Calculated properties

Hf3Zr2N5 (R-3m), -1.5% uniaxial strain along [010] | DFT-PBE | near-Fermi-level density of states (DOS, window half-width ≈ 0.2 eV): 0.316 states/eV per atom | strain energy: 3.263 meV atom⁻¹ | uniaxial stress (tension positive): -5.530 GPa
RbCs₃BrICl₂ (P4/mmm, #123) | WC (remark: doubtful: it includes the strain energy of another functional's geometry) | formation enthalpy: -1.9 eV/atom
cubic barium titanate, ε_biax = +2.4% in the (111) plane, all other strains zero | rSCAN | theoretical bandgap energy: 1.9 eV [experimental value: unstrained BaTiO3 (Pm-3m): band gap = 3.41 eV (thermal gap from high-temperature equilibrium conductivity (above 600 C), conductivity minimum vs PO2)]
AuSn4 (Ccce), +2.4% uniaxial strain along [001] | DFT (LDA) | average volume per atom: 24 Å3/atom [experimental value: unstrained AuSn4 (Aea2): volume = 24.84 Å³/atom (diffraction)]
SnO₂ (tin dioxide) (I4/m, #87), +1.6% [001] uniaxial strain, lateral dimensions fixed | DFT-PBE | conduction-band effective mass: 0.29 m0 [experimental value: unstrained SnO2 (P42/mnm): electron mass = 0.3 m_e (density-of-states)]
GeSc₄Te₇ (P-3m1, #164) | rVV10 | incompressibility: 33 GPa
In2Ga2As3Sb (Cm), -4.5% biaxial strain in the (001) plane | DFT-PBEsol | average volume per atom: 25 Å3/atom
Ti3C2 (R3m), +3% biaxial strain in the (0001) plane | DFT-PBE | out-of-plane strain ε⊥ for the (0001) orientation: -1.547 %
SnSiGe₂ (R3m, #160), -2% biaxial strain parallel to (0001) | PET-MAD-S 1.6 (machine-learned potential) | strain energy: 8.230 meV atom⁻¹ | average in-plane normal stress (+ tensile, − compressive): -2.751 GPa
TaCo₂ (Fd-3m, #227), ε_biax = +1% in the (111) plane, all other strains zero | DFT-r2SCAN | net magnetic moment μ: 1.0 μB per atom
Ge2Si5C (Pm) | PET-MAD-S 1.6 (machine-learned potential) | average volume per atom: 18 Å3/atom
NbMoS₄ (P-6m2, #187), +3% biaxial strain parallel to (0001) | r²SCAN+SOC | theoretical bandgap energy: 0.0 eV